TlBi3O4Br2 (Amm2) by DFT (r2SCAN) → net moment 0.00 μB/atom
Sb2Te3 (C2/m) by hybrid DFT (HSE06) → calculated band gap 0.61 eV; vs measured: Sb2Te3 (layered quintuple-layer structure, R-3m): band gap 0.2 eV (scanning tunneling spectroscopy)
Sn2SeS (Pmc2_1) by r²SCAN+rVV10 → lattice thermal conductivity in its best direction at 300 K by the Boltzmann equation in r2SCAN 3.13 W/(m K)
Ca3PdSi3 (C2/m), spin-orbit: if heavy by isotropic Eliashberg theory in r²SCAN → superconducting temperature by isotropic Eliashberg theory in r2SCAN, with any correction for spin-orbit coupling 0.0 K
olivine-type Cd2GeO4 by DFT (r2SCAN) → shear modulus 38 GPa, Young's modulus 104 GPa
LaZr4Se8 (R-3m) by DFT (r2SCAN) → volume 27.2 Å³/atom
(113)-oriented Ta2Au surface (Fmmm) by DFT (r2SCAN) → work function 4.66 eV
breyite (CaSiO3) (P-1) by BSE on r²SCAN → linear dichroism of the O K edge 2.18 Mb, depth of the O K edge's first peak under the conduction band by the Bethe-Salpeter equation 0.3 eV
SbSe2 (C2/m) by DFT (r2SCAN) → bulk modulus 22 GPa
MgGaF5 (C2/c) by r²SCAN0 → calculated band gap 9.65 eV
Zr4GaC2 (P6_3/mmc) by DFT (r2SCAN) → density 6.34 g/cm³, energy above competing phases 78 meV/atom, cohesive energy 6.61 eV/atom, states at Fermi level 0.31 per eV per atom
Tl2MoF6 (P-3m1) by r²SCAN+U → volume 16.7 Å³/atom
Ga2GeTe (I-42d) by DFT (r2SCAN) → Debye mean of the sound speeds 2.76 km/s, highest sound speed in any direction 4.53 km/s, lowest sound speed in any direction 2.09 km/s, acoustic impedance of a polycrystal 22.8 MRayl, least lattice thermal conductivity at 300 K by Cahill's model 0.55 W/(m K)
Cu3AlSe4 (I-42m), temperature: 300, grain: 1 by Boltzmann equation in r²SCAN (remark: without scattering by electrons; metallic, and in good metals electrons carry most of the heat; the lattice part leaves out scattering by electrons, so may be too high) → mean lattice thermal conductivity at 300 K by the Boltzmann equation in r2SCAN 10.69 W/(m K), lattice thermal conductivity in its worst direction at 300 K by the Boltzmann equation in r2SCAN 10.64 W/(m K), ratio of the best direction's lattice thermal conductivity to the worst's at 300 K by the Boltzmann equation in r2SCAN 1.02, mean lattice thermal conductivity in grains of 1 nm at 300 K by the Boltzmann equation in r2SCAN 0.494 W/(m K)
Rb3Ta(O2)4 (I-42m) by DFT (r2SCAN) → density 4.67 g/cm³, energy above competing phases 97 meV/atom, cohesive energy 4.31 eV/atom
SrRh6B4 (P6/mmm) by DFT (r2SCAN) → density 8.03 g/cm³, energy above competing phases 57 meV/atom, cohesive energy 5.83 eV/atom, states at Fermi level 0.28 per eV per atom
(001)-oriented ZrSiPo surface (P4/nmm) by DFT (r2SCAN) → work function 4.58 eV
LaAsTe (Pnma), (111) surface by r²SCAN+rVV10 → surface energy 0.81 J/m2
Sc2S3 (Fddd) by DFT (r2SCAN) → net moment 0.00 μB/atom
Ni7(PO4)6 (P-1) by r²SCAN+U → volume 10.6 Å³/atom
Y2PbTe (R-3m), temperature: 300 by r²SCAN+rVV10 → share of the heat-carrying phonons' scattering that is by four-phonon collisions at 300 K by the Boltzmann equation in r2SCAN 9.6 %, free path beyond which half of the heat is carried at 300 K by the Boltzmann equation in r2SCAN 40.6 nm
LiInSnO4 (Imma), (011) surface by DFT (r2SCAN) → surface energy 1.45 J/m2
(105)-oriented LiSn2Te3 surface (Immm) by r²SCAN+rVV10 → surface energy 0.37 J/m2
Sr4SnN4 (P-1) by AMSET without the carriers' screening of phonons (r²SCAN's bands fitted to HSE06's, with spin-orbit coupling) → share of polar phonons in the pure crystal's scattering of holes at 600 K 97 %, ratio of the best axis's peak power factor with holes at 600 K by AMSET to the worst axis's at that doping 2.0, peak power factor with holes at 600 K by AMSET along the best axis 3.9 μW/(cm K²), conductivity with 10¹⁹ holes per cm³ at 600 K by AMSET 2 S/cm, mobility with 10¹⁹ holes per cm³ at 600 K by AMSET 1 cm²/(V s)
BaNb5O8 (P4/m) by DFT (r2SCAN) → shear modulus 93 GPa, Young's modulus 239 GPa
MgO2 (Pa-3) by DFT (r2SCAN) → lattice thermal conductivity in its best direction at 300 K by the Boltzmann equation in r2SCAN 39.42 W/(m K), rise in the lattice thermal conductivity in r2SCAN at 300 K with one isotope of each element 6.5 %
Ag2MgMnO4 (P2/c), temperature: 300 by DFT (r2SCAN) (remark: without scattering by spins) → lattice thermal conductivity in its best direction at 300 K by the Boltzmann equation in r2SCAN 29.52 W/(m K), mean lattice thermal conductivity with one isotope of each element at 300 K by the Boltzmann equation in r2SCAN 20.66 W/(m K), lattice thermal conductivity along a at 300 K by the Boltzmann equation in r2SCAN 28.73 W/(m K), lattice thermal conductivity along b at 300 K by the Boltzmann equation in r2SCAN 13.54 W/(m K), lattice thermal conductivity along c at 300 K by the Boltzmann equation in r2SCAN 17.84 W/(m K)
CsAsTe2 (P2_1/c) by DFT (r2SCAN) → electronic permittivity by r2SCAN 9.06
K4BeAs2 (R-3m) by Meep, on r²SCAN with the gap of HSE06 → wire-grid extinction ratio at 193 nm 12.2 dB, wire-grid transmittance at 193 nm 24 %
AlV3O9 (C2/c), (111) surface by DFT (r2SCAN) (remark: may be polar) → surface energy 0.71 J/m2
Zn2In2O5 (R3m) by DFT (r2SCAN) → energy of formation -1.66 eV/atom
In3GaO6 (Ia-3) by DFT (r2SCAN) → electronic permittivity by r2SCAN 4.28